Computed values

compound; symmetry; system; method; result; experiment
Ba₂CdP₂; Cmc2₁; -; r2SCAN; bulk elastic modulus 41 GPa; -
Rb₃Pt₂Ag; Ibam; -; r²SCAN+rVV10; total magnetic moment per atom 0.00 μB/atom; -
Cs₂O; Pnnm; -; r²SCAN+rVV10; average volume per atom 31.2 Å3/atom; Cs2O (R-3m): volume = 33.10 Å³/atom (diffraction)
NaCuFe2Se4; P21; -; r2SCAN; calculated band gap E_g 0.73 eV; -
BaAg₄TeSe₂; Cmcm; temperature: 300, doping: 20; a constant relaxation time in r²SCAN with spin-orbit coupling; "thermopower at 300 K for electron doping of 10²⁰ cm⁻³ within the constant scattering time approximation -23 uV/K; Seebeck coefficient at 300 K and a hole concentration of 10²⁰ cm⁻³ in the constant relaxation time approximation 75 uV/K"; -
Fe₃V₂O₈; P6₃mc; -; a learned potential, on a structure that the potential relaxed and DFT didn't; "volume of the MLFF-optimized structure without DFT optimization 10.51 Å3/atom; MLIP formation energy (MLIP-relaxed structure, no DFT relaxation) -2.005 eV/atom; energy relative to competing phases from a machine-learning potential, on a geometry optimized with the potential but not with DFT 82 meV per atom"; -
BaFe₂Se₂S₂; C2/m; -; r2SCAN; formation energy per atom -1.09 eV/atom; -
scheelite LiYF₄; -; -; r2SCAN; average volume per atom 11.9 Å3/atom; volume = 11.93 Å³/atom (diffraction)
K10Pd2S7; P-1; -; r²SCAN+rVV10; average volume per atom 27.8 Å3/atom; -
Si₂H₆Te; Pnn2; -; r²SCAN+rVV10; total magnetic moment per atom 0.00 μB/atom; -
ramsdellite MnO₂; Pnma; double counting: following, kelvin: 600; PBEsol+DMFT at 600 K, paramagnetic; "paramagnetic DMFT band gap 1.7 eV; max. long-lived local moment m_z (DMFT, PM phase) 2.9 μB; maximum root-mean-square z component of the instantaneous local moment in DMFT 3.13 μB"; MnO2 (β, P42/mnm): band gap = 0.26 eV
Sr₂NiFeO₆; I4/mmm; -; r2SCAN; calculated band gap E_g 0.00 eV; -
Hg3AsSe4Cl; P63mc; -; r²SCAN+rVV10; average volume per atom 26.7 Å3/atom; -
Sr4Fe2O7; C2/m; -; r²SCAN+U; E_hull (compound itself excluded from the hull) 26 meV per atom; -
LiY₂CuSn₂; P3m1; -; r2SCAN; formation energy per atom -0.70 eV/atom; -
CuFeO(PO4); C2/c; -; r2SCAN; average volume per atom 10.8 Å3/atom; CuFeO(PO4) (Pnma): volume = 10.77 Å³/atom (diffraction)